According to PBE, hexagonal Gd3Nb2B10 in P6/mmm, hexagonal has a largest atomic magnetic moment of 6.91 μB, a volume magnetization μ0M of 0.00 T, an absolute spin polarisation at the Fermi level of 0.0 % and an energy of the lowest non-ferromagnetic order relative to the ferromagnetic state of -3 meV per magnetic atom.
At the r2SCAN level, rhombohedral Pr3Ru3I in R-3m, rhombohedral shows a density of 7.14 g cm⁻³, a decomposition energy ΔEd (compound minus competing phases) of 26 meV/atom and a total DOS at the Fermi energy of 0.56 per eV per atom.
According to HSE06, Tl2Cu2SnS4 in Ibam has a calculated direct band gap of 1.60 eV.
At the r2SCAN+rVV10 level, orthorhombic CrF3 in Fddd, orthorhombic shows a net magnetic moment μ of 0.75 Bohr magnetons per atom.
At the PBEsol level, TbLuCF2 in P3m1 shows a cell volume per atom of 14.0 Å^3/atom.
At the r2SCAN0 level, orthorhombic Sr2CaF6 in Immm, orthorhombic shows a cell volume per atom of 15.1 Å^3/atom.
At the r2SCAN+U+rVV10 level, monoclinic ScCrF5 in P21/m, monoclinic shows a calculated direct band gap of 3.03 eV.
According to r2SCAN, orthorhombic Ta2RuOsP2 in Pmc21, orthorhombic has a cell volume per atom of 14.1 Å^3/atom.
At the r2SCAN0 level, hexagonal LiAlO2 in P63mc, hexagonal shows a calculated direct band gap of 10.05 eV, a density of 3.45 g cm⁻³ and a decomposition energy ΔEd (compound minus competing phases) of 42 meV/atom. In experiments on LiAlO2 (γ, P41212), the density is 2.615 g/cm³.
At the PBE level, cubic DyPd2Ga in Fm-3m, cubic shows a ΔEf of -0.80 eV atom⁻¹.
According to r2SCAN+rVV10, triclinic Hf7O8N4 in P1, triclinic has a net magnetic moment μ of 0.00 Bohr magnetons per atom.
At the r2SCAN+rVV10 level, hexagonal CdSe in P63/mmc, hexagonal shows a density of 6.93 g cm⁻³, a decomposition energy ΔEd (compound minus competing phases) of 94 meV/atom and an E_coh of 2.65 eV atom⁻¹. Experimentally, CdSe (P63mc) has a density of 5.66 g/cm³ and a cohesive energy of 108.8 kcal/mol (atomization energy per formula unit).
At the r2SCAN+rVV10 level, Mg3Cd3Mn2Te8 in P21/m shows a net magnetic moment μ of 0.00 Bohr magnetons per atom.
According to r2SCAN, orthorhombic Li5CrCl8 in Cmmm, orthorhombic has a ΔEf of -1.92 eV atom⁻¹.
At the r2SCAN+rVV10 level, tetragonal CaCuN in P4/mmm, tetragonal shows a density of 4.30 g cm⁻³, a decomposition energy ΔEd (compound minus competing phases) of 90 meV/atom, an E_coh of 4.31 eV atom⁻¹ and a total DOS at the Fermi energy of 0.16 per eV per atom.
According to PBE0, double perovskite Ba2CaWO6 in Fm-3m, cubic has a net magnetic moment μ of 0.00 Bohr magnetons per atom.
At the r2SCAN+rVV10 level, K2PdI2Br4 in C2/m shows a density of 4.40 g cm⁻³, a decomposition energy ΔEd (compound minus competing phases) of 22 meV/atom and an E_coh of 2.70 eV atom⁻¹.
At the PBE level, monoclinic NiZrO3 in P21/c, monoclinic (no spin) shows a ΔEf of -2.22 eV atom⁻¹.
According to HSE06, triclinic LiCoO2 in P-1, triclinic has a calculated direct band gap of 1.85 eV.
At the r2SCAN+U+V (U and V by linear response) level, tetragonal Li2MnOSe in I4/mmm, tetragonal (element: Mn) shows a r2SCAN+U+V max. site moment of 4.06 μB.
At the PBE linear response, Monte Carlo level, cubic Mn2CoGa in F-43m, cubic (transition: Curie) shows a Curie temperature from linear-response exchange parameters of 783 K. When it is measured, the Curie temperature is 715 K (by magnetometry, on a single crystal).
According to r2SCAN+rVV10, trigonal Gd2Ti5Te12 in P-3, trigonal has a density of 6.24 g cm⁻³, a decomposition energy ΔEd (compound minus competing phases) of 67 meV/atom, an E_coh of 4.32 eV atom⁻¹ and a total DOS at the Fermi energy of 0.16 per eV per atom.
According to r2SCAN+U, monoclinic FeAsO4 in Cc, monoclinic has a ΔEf of -1.49 eV atom⁻¹. In experiments on FeAsO4 (P21/c), the formation enthalpy is -899 kJ/mol, or -1.553 eV/atom (298.15 K, calorimetry).
According to r2SCAN+rVV10, hexagonal CsVF3 in P63/mmc, hexagonal has a max. AM spin splitting of 0.01 eV, an avg. altermagnetic splitting ΔE_avg of 0.001 eV and an altermagnetic (AM) stabilisation energy ΔE = min(E_non-AM) − min(EAM) of -0.1 meV per magnetic atom.